Computed values

MnBi2Se4, atomically thin sheet; HSE06; largest spin moment on one atom: 4.474 μB
pyrochlore Lu2V2O7 (space group Fd-3m); PBE+U; largest spin moment on one atom: 1.030 μB; vs lab value: ordered moment = 0.97 μB (powder, for V, 5 K, SQUID saturation moment per V)
cubic Mg2Mn6Pt4Si (space group Fd-3m, cubic); GGA-PBE; largest spin moment on one atom: 3.930 μB
rhombohedral iron trifluoride, biaxially strained by +1.5% in the (0001) plane; PBE+U; largest spin moment on one atom: 4.466 μB; vs lab value: unstrained FeF3 (rhombohedral, R-3c): ordered moment = 4.45 μB (for Fe, neutron diffraction)
monoclinic MnGeS2 (space group C2/m, monoclinic); r²SCAN; largest spin moment on one atom: 4.363 μB
Cr2Se2Te (space group R3m); vdW-DF2; largest spin moment on one atom: 3.251 μB
rhombohedral Ag2Ni3NbO8 (space group R-3m, rhombohedral); r²SCAN; largest spin moment on one atom: 1.310 μB
monoclinic AgCrZrS4 (space group P2/m, monoclinic); GGA-PBEsol; largest spin moment on one atom: 2.746 μB
cobalt aluminum oxide spinel; r²SCAN; largest spin moment on one atom: 2.650 μB; vs lab value: ordered moment = 2.4 μB (spinel, powder, for Co, 1.6 K, zero-field 59Co NMR with measured hyperfine coupling)
Sc5Co2C7 (space group Cmmm); GGA-PBE; largest spin moment on one atom: 0.000 μB
rhombohedral Zn3TlCrO6 (space group R3m, rhombohedral); PBE+U; largest spin moment on one atom: 3.040 μB
orthorhombic Gd2Ir3Ga9 (space group Cmcm, orthorhombic); PBE+U; largest spin moment on one atom: 6.920 μB